Calculated properties

According to PET-OMAD-S (machine-learned potential), SnPbSi (P3m1, #156) (remark: without LO-TO splitting) has a highest phonon wavenumber at q = 0 (without LO–TO splitting) of 401 cm-1.

According to optB88-vdW, Co₇Ge₂Si₂ (P3m1, #156) has a DOS within ~0.4 eV of EF of 1.017 states/eV per atom, a spin polarization ratio near the Fermi energy of -13.47 % and a maximum spin magnetic moment on a single atom of 0.620 Bohr magnetons.

At the DFT-LDA level, MnCoGe (P6₃/mmc, #194) shows a net magnetic moment μ of 1.02 Bohr magnetons per atom. In experiments on it, the net moment is 0.927 μB/atom.

At the MACE-MPA-0 (machine-learned potential) level, Cs₂HgSe (Pm3̄m, #221) shows a K0 of 7 GPa.

At the DFT (PBE) level, Zn₂HfSnO₆ (R3, #146) (-1.6% biaxial strain in the (10-10) plane) shows a calculated bandgap of 2.58 eV.

According to DFT-LDA, MgAl (R3̄m, #166) has a DOS within ~0.2 eV of EF of 0.415 states/eV per atom and a mean Fermi velocity ⟨vF⟩ of 11.84 10⁵ m/s.

According to SCAN, IrRuCo2 (P4/mmm) has a DOS within ~0.2 eV of EF of 1.223 states/eV per atom, a mean Fermi velocity ⟨vF⟩ of 3.597 10⁵ m/s, a spin polarization ratio near the Fermi energy of -8.94 % and a maximum spin magnetic moment on a single atom of 1.453 Bohr magnetons.

According to PBE+U, FeMn₂Pb₂O₈ (P2₁/m, #11) has a maximum spin magnetic moment on a single atom of 3.700 Bohr magnetons.

At the PET-MAD-S 1.6 (machine-learned potential) level, MgAg₂ (Fd3̄m, #227) shows a shear modulus (VRH average) of 23.76 GPa, a Hill-averaged Young's modulus of 64.24 GPa, an elastic constant C11 of 91.91 GPa, an elastic constant C12 of 62.47 GPa, an elastic constant C44 of 32.75 GPa and a polycrystalline Poisson's ratio ν (Hill average) of 0.352.

According to DFT-LDA, ordered Hf₀.₂₅Ti₀.₇₅O₂ (C222, #21) (+2.25% uniaxial strain along [100]) has a V/N of 11.7 Å3/atom.

According to DFT (PBE), Pb6ZnTe7 (R-3m) (remark: doubtful: it includes the strain energy of another functional's geometry) has a formation energy from the elements of -0.34 eV atom⁻¹.

At the PET-MAD-S 1.6+D3(BJ) (machine-learned potential) level, In4GaPSb4 (Cm) (+2% biaxial strain in the (010) plane) shows a strain-induced change in total energy of 7.025 meV/atom and an average in-plane stress (tensile positive) of 1.789 GPa.

At the DFT (PBE) level, Pt₅InP (P4/mmm, #123) shows a formation energy from the elements of -0.44 eV atom⁻¹.

At the MS2 level, AgAl₅Te₈ (F4̄3m, #216) shows a V/N of 27.6 Å3/atom.

At the SevenNet-0 (machine-learned potential) level, CoO (I4̄m2, #119) (+3.6% shear strain between [110] and [001]) (remark: doubtful) shows a strain-induced change in total energy of 2.015 meV/atom and a shearing stress of 1.492 GPa.

According to DFT-LDA, SnCuO₂ (P4mm, #99) has a D(EF) of 0.312 states/eV per atom, a mean Fermi velocity ⟨vF⟩ of 4.108 10⁵ m/s, a shear modulus (VRH average) of 15.03 GPa, a Hill-averaged Young's modulus of 40.09 GPa, an elastic constant C11 of 152.3 GPa and an elastic constant C12 of 100.7 GPa.

According to PBE+D3(BJ)-ATM, TiN (-1% uniaxial strain along [001]) has a D(EF) of 0.408 states/eV per atom, a mean Fermi velocity ⟨vF⟩ of 7.289 10⁵ m/s, a strain-induced change in total energy of 1.882 meV/atom and a longitudinal stress in uniaxial tension (+) or compression (−) of -6.526 GPa.

At the PET-OMAD-S (machine-learned potential) level, SrCd₄S₅ (R3̄m, #166) shows a V/N of 20.9 Å3/atom.

According to rigid-ion Morse (force field), ZnSiO₃ (R32, #155) has a shear modulus (VRH average) of 73.61 GPa, a Hill-averaged Young's modulus of 198.6 GPa, an elastic constant C11 of 344.8 GPa, an elastic constant C12 of 187.4 GPa, an elastic constant C13 of 110.3 GPa and an elastic constant C33 of 473.0 GPa.

At the DFT (PBEsol) level, Ca₅Zn₂O₇ (C2/m, #12) shows a V/N of 12.5 Å3/atom.

At the PET-MAD-S 1.6 (machine-learned potential) level, ZrSi₄C₅ (Imm2, #44) shows a lowest zone-center optical phonon frequency (negative if imaginary) of 146.9 cm-1.

At the HSE06@PBE level, defect chalcopyrite CdGa2S4 (I-4) (-3% uniaxial strain along [100]) shows a calculated bandgap of 3.10 eV. When unstrained CdGa2S4 (I-4) is measured, the band gap is 3.44 eV.

According to r2SCAN meta-GGA, CuAlNF (P3m1) has a calculated density of 4.388 g cm⁻³, an average nearest-neighbor distance of 1.839 Å, a lattice parameter a of 3.106 Å, a c-axis lattice parameter of 5.595 Å and a ⟨d⟩ from the Al site to its 4 NNs of 1.831 Å.

According to HSE06 hybrid DFT, an isolated sheet of WSeTe (+1% biaxial strain in its plane) has a calculated bandgap of 1.84 eV.

At the HSE06@PBE level, an isolated sheet of Sb₂Te₃ shows a calculated bandgap of 1.14 eV.

At the PET-OMat-S (machine-learned potential) level, BaLa₃Sb₃S (P6̄m2, #187) shows a V/N of 40.0 Å3/atom.

At the SevenNet-l3i5 (machine-learned potential) level, SrZrI2 (P-3m1) (remark: without LO-TO splitting) shows a highest phonon wavenumber at q = 0 (without LO–TO splitting) of 157 cm-1.

According to DFT (PBE), LuRh₃Ni₃P₄ (P6̄m2, #187) has a V/N of 13.4 Å3/atom.

At the vdW-DF-cx level, ZrBr (R3̄m, #166) (+2.4% biaxial strain in the (0001) plane, other dimensions held) shows a mean Fermi velocity ⟨vF⟩ of 1.596 10⁵ m/s, a strain-induced change in total energy of 13.07 meV/atom and an average in-plane stress (tensile positive) of 3.431 GPa.

According to SevenNet-0+D3(BJ) (machine-learned potential), K₃NaSe₂O₈ (P3̄m1, #164) (on the lattice of K3NaS2O8) has a K0 of 53 GPa.

At the DFT (PBEsol) level, SnPbS₂ (P4/mmm, #123) (+3% shear strain between [110] and [001]) shows a lowest zone-center optical phonon frequency (negative if imaginary) of -83.66 cm-1.

At the PBE0 level, LiNbO3-type MgTiO3 (R3c) shows a calculated minimum vertical band gap of 5.988 eV. When MgTiO3 (geikielite, R-3) is measured, the band gap is 3.7 eV.